DFT results

Calculations on La2RuAlO6 in R-3 with PET-OMat-S (machine-learned potential) (remark: without LO-TO splitting) yield a highest-frequency Γ mode without LO–TO splitting of 707 cm-1.
With GGA-PBEsol, we obtain for monoclinic In3Al2GaP3As3 in Cm (-3% axial strain along [001] at fixed cross-section) an average nearest-neighbour interatomic distance of 2.401 Å, a shortest In–neighbor distance in the first coordination shell of 2.500 Å and a longest In–neighbour distance in the first coordination sphere of 2.592 Å.
Calculations on orthorhombic cesium gadolinium zinc selenide CsGdZnSe3 in Cmcm with PBE+U yield a magnetic moment per atom of 0.00 Bohr magnetons per atom.
Calculations on cubic beryllium carbide (Be2C) in Fm-3m (under uniaxial strain of -2.25% in the [111] direction) with GW (G0W0@PBEsol) yield a computed band gap of 1.90 eV.
Calculations on rhombohedral copper niobium tungsten oxide CuNbWO6 in R3 with SevenNet-0 (machine-learned potential) yield a single-crystal elastic constant C11 of 137.3 GPa, a single-crystal elastic constant C12 of 117.5 GPa, a single-crystal elastic constant C13 of 76.20 GPa, a single-crystal elastic constant C33 of 173.8 GPa and a single-crystal elastic constant C44 of -5.74 GPa.
With HSE, we obtain for a two-dimensional (2D) nanosheet of Bi2Sb2SeS3Te2 (remark: doubtful) an electron affinity (EA) of 4.72 eV.
With MACE-MPA-0 (machine-learned potential), we obtain for rhombohedral palladium cobalt silicide PdCo3Si4 in R3 a V/N of 11.5 Å³ per atom.
Calculations on monoclinic indium monotelluride (InTe) in C2/m with PET-MAD-S 1.6+D3(BJ) (machine-learned potential) (remark: doubtful: it relaxed to a cell whose proportions differ from the given one's by over 8%) yield a formation energy of -0.44 eV atom⁻¹. In the lab, InTe (I4/mcm) shows a formation enthalpy of -17.2 kcal/mol, or -0.373 eV/atom (298 K).
With SevenNet-l3i5 (machine-learned potential), we obtain for HoP in Fm-3m (remark: not the ground state) a V/N of 22.4 Å³ per atom. Experiment gives it a volume of 22.26 Å³/atom (diffraction).
Calculations on cubic cesium hexachlorotitanate (Cs2TiCl6) in Fm-3m with HSE yield a computed lowest direct bandgap of 3.630 eV.
With r²SCAN, we obtain for rhombohedral cesium lithium indium chloride Cs2LiInCl6 in R-3m (under biaxial strain of +1.6% in the (0001) plane) an effective mass of electrons of 0.85 m0.
With PET-MAD-S 1.6 (machine-learned potential), we obtain for monoclinic intermetallic Li3Al2Bi2 in C2/m a polycrystalline shear modulus in the Voigt-Reuss-Hill approximation of 15.81 GPa and a modulus of elasticity (Hill average) of 39.65 GPa.
With rSCAN, we obtain for hexagonal barium zirconium telluride BaZrTe3 in P6_3/mmc (remark: doubtful: it includes the strain energy of another functional's geometry) a formation energy of -1.37 eV atom⁻¹.
With r²SCAN, we obtain for orthorhombic strontium iron iridium oxide Sr3FeIr2O9 in Cmcm a magnetic moment per atom of 0.00 Bohr magnetons per atom.
Calculations on cubic gadolinium nitride (GdN) in Fm-3m (under biaxial strain of -0.5% in the (110) plane) with PET-OMat-S (machine-learned potential) yield a V/N of 15.4 Å³ per atom. As measured, unstrained GdN (Fm-3m) has a volume of 15.62 Å³/atom (diffraction).
Calculations on rhombohedral Cd2SeTe in R-3m with LDA yield a formation energy of -0.34 eV atom⁻¹.
Calculations on monoclinic gallium aluminum arsenide Ga2AlAs3 in Cc with PET-OMAD-S (machine-learned potential) yield a bulk modulus B of 65 GPa.
With r2SCAN+rVV10, we obtain for monoclinic Sn2SSe3 in C2/m (under biaxial strain of +2% in the (100) plane) an effective mass of electrons of 0.28 m0.
Calculations on orthorhombic intermetallic Ag7Cd in Cmmm (under biaxial strain of +2% in the (010) plane) with LDA (remark: doubtful) yield an energy difference ΔE with respect to the unstrained lattice of 3.949 meV atom⁻¹.
With GGA-PBEsol, we obtain for tetragonal intermetallic SnAl7 in P4/mmm a mass density of 3.625 g cm⁻³, an average nearest-neighbour interatomic distance of 2.854 Å, a unit-cell parameter a of 5.966 Å, a lattice constant c of 3.959 Å and a ⟨d⟩ from the Sn site to its 12 NNs of 2.977 Å.
Calculations on trigonal zirconium manganese silicide Zr3Mn8Si in P3m1 (treated as non-magnetic) with revPBE yield a density of states within about 0.4 eV of the Fermi energy of 1.209 states/eV per atom.
Calculations on tetragonal rubidium copper iron fluoride Rb4CuFeF8 in I4/mcm with r²SCAN yield a magnetic moment per atom of 0.36 Bohr magnetons per atom.
With GGA-PBE, we obtain for Ta2Co3Sb4 in P63/mmc a maximum spin magnetic moment on a single atom of 1.560 Bohr magnetons.
Calculations on rhombohedral KBe2BO3F2 in R32 (under uniaxial strain of +0.8% in the [11-20] direction) with PET-OMat-S (machine-learned potential) yield an energy difference ΔE with respect to the unstrained lattice of 0.435 meV atom⁻¹ and a uniaxial normal stress (compression negative) of 1.454 GPa.
Calculations on tetragonal lead niobium tin oxide Pb2NbSnO6 in P4/mmm (at 12 GPa) with r2SCAN+rVV10 yield an electronic density of states at the Fermi level N(E_F) of 0.606 states/eV per atom.
With GGA-PBEsol, we obtain for trigonal CoZnOSe in P3m1 a Fermi velocity averaged over the Fermi surface of 2.134 10⁵ m/s, a spin polarization near E_F of -73.75 %, a maximum spin magnetic moment on a single atom of 2.338 Bohr magnetons, a polycrystalline shear modulus in the Voigt-Reuss-Hill approximation of 15.04 GPa, a modulus of elasticity (Hill average) of 42.64 GPa and a single-crystal elastic constant C11 of 101.4 GPa.
Calculations on a two-dimensional (2D) nanosheet of indium gallium selenide InGaSe2 (-0.8% in-plane uniaxial strain perpendicular to the shortest lattice vector) with GGA-PBE yield a lowest optical-branch frequency at the BZ center (negative for an imaginary mode) of 44.34 cm-1.
Calculations on low quartz (silica) (under biaxial strain of +2% in the (0001) plane) with BKS (force field) (remark: without LO-TO splitting) yield a highest-frequency Γ mode without LO–TO splitting of 1227 cm-1. In experiments on unstrained SiO2 (P3221), the highest zone-centre phonon is 1157 cm⁻¹ (1.5 K, infrared reflectivity fit).
Calculations on 4H-SiC in P63mc with GGA-PBEsol yield a mass density of 3.216 g cm⁻³, an average nearest-neighbour interatomic distance of 1.886 Å, a unit-cell parameter a of 3.080 Å, a lattice constant c of 10.08 Å and a shortest interatomic distance involving Si of 1.884 Å. In the lab, it shows a density of 3.2 g/cm³ (4-layer polytype, ceramic, sintered, mixed 4H/6H, powder with 1.69 wt% O) and a = 3.073, c = 10.115 Å (4H).
With LDA, we obtain for YRu3Si2 in P6/mmm (-1% biaxial strain in the (11-20) plane) a density of states within about 0.2 eV of the Fermi energy of 0.883 states/eV per atom, an energy difference ΔE with respect to the unstrained lattice of 3.057 meV atom⁻¹ and an average in-plane normal stress (+ tensile, − compressive) of -3.493 GPa.
Calculations on Cs2AgSbCl6 double perovskite in Fm-3m (+3.6% shear strain between [110] and [001]) with BLYP yield a computed band gap of 1.48 eV.
Calculations on Ta2O5 in Pbam (-2% biaxial strain in the (001) plane) with SevenNet-l3i5 (machine-learned potential) yield a V/N of 17.3 Å³ per atom. When unstrained Ta2O5 (Pmmm) is measured, the volume is 12.73 Å³/atom (diffraction).